crystal; space group; case; theory; remark; result; experimental value
NaGaSe2; I-42d; -; DFT (PBEsol); -; theoretical direct gap E_g,dir 1.745 eV; -
rhombohedral InMn₂Y; R3m; -; DFT (r2SCAN); "doubtful: it relaxed to a cell whose proportions differ from the given one's by over 8%; without LO-TO splitting"; ω_max(Γ) 226 cm-1; -
orthorhombic CdMg₅O₆; Amm2; keeping the Mg₅ZnO₆ lattice; r2SCAN50; -; theoretical band gap 6.30 eV; -
PbS; P21/m; at 1.5 GPa; DFT (PBEsol); -; volume per atom 27.2 Å3/atom; PbS (Fm-3m) at ambient pressure: volume 25.91 Å³/atom (150 K, diffraction)
rhombohedral ZrBi₂MgO₆; R3̄; -; DFT (r2SCAN); -; volume per atom 13.7 Å3/atom; -
rhombohedral Zn₃HgS₃Se; R3m; -; PET-OMAD-S (machine-learned potential); -; "second-order elastic constant C44 22.95 GPa; Voigt-Reuss-Hill Poisson ratio ν_VRH 0.328; polycrystalline longitudinal sound velocity 4.282 km/s; shear sound speed (polycrystalline) 2.164 km/s; elastic Debye temperature θ_D 260.2 K"; -
rhombohedral Al₂PtSr; R3̄m; -; DFT (r2SCAN); -; "basal-plane ρλ 11.30 10⁻¹⁶ Ω m²; (ρλ)_c 29.52 10⁻¹⁶ Ω m²"; -
monoclinic SnThTl₂S₄; P2/m; -; DFT (PBEsol); without LO-TO splitting; ω_max(Γ) 283 cm-1; -
rhombohedral Al₃In₂As₃P₂; R3m; (0001) in-plane biaxial strain of +0.5%; DFT (PBEsol); doubtful; "ε_∞ (isotropic average) 10.28; directionally averaged long-wavelength refractive index 3.206"; -
NaCl-type TlBr; -; -; DSH; -; theoretical direct gap E_g,dir 3.526 eV; TlBr (Pm-3m): smallest direct gap 3.02 eV
wurtzite-stannite ZnCu₂SiS₄; -; +1.5% axial strain in the [001] direction; DFT (r2SCAN); -; "a 7.286 Å; length of lattice vector b 6.386 Å; lattice parameter c 6.207 Å; ρ 4.011 g/cm^3; average nearest-neighbor distance ⟨d_NN⟩ 2.205 Å; minimum first-shell distance around Zn 2.326 Å"; "ZnCu2SiS4 (Pmn21): a = 7.437, b = 6.4, c = 6.139 Å (single crystal, 296 K, single-crystal X-ray diffraction, on the paper's own axes); unstrained ZnCu2SiS4 (orthorhombic wurtz-stannite, Pmn21): density 3.94 g/cm³ (observed)"
rock salt InP; Fm3̄m; -0.75% axial strain in the [111] direction; DFT (PBEsol); -; lowest q = 0 optical phonon frequency ν_opt (minus sign if imaginary) 173.8 cm-1; -
Cd2SnSe2Te; C2/m; -; hybrid DFT (HSE06); -; average DOS within approximately ±0.4 eV of the Fermi level 0.119 states/eV per atom; -
Y₂C electride; R3̄m; (0001) in-plane biaxial strain of -1.6%; BEEF-vdW; -; "average DOS within approximately ±0.2 eV of the Fermi level 0.872 states/eV per atom; average v_F 2.277 10⁵ m/s; strain energy per atom 6.939 meV atom⁻¹; half-trace of the in-plane stress tensor (compression negative) -3.069 GPa"; -
tetragonal PdHf₅; P4/mmm; -; DFT (r2SCAN); -; volume per atom 20.9 Å3/atom; -
cubic PtRh₇; Fm3̄m; -; GFN1-xTB (tight binding); -; "isotropic shear modulus μ (Hill approximation) 68.38 GPa; Young's modulus (Voigt–Reuss–Hill average) 182.3 GPa; second-order elastic constant C11 270.9 GPa; second-order elastic constant C12 136.8 GPa; second-order elastic constant C44 69.29 GPa; Voigt-Reuss-Hill Poisson ratio ν_VRH 0.333"; -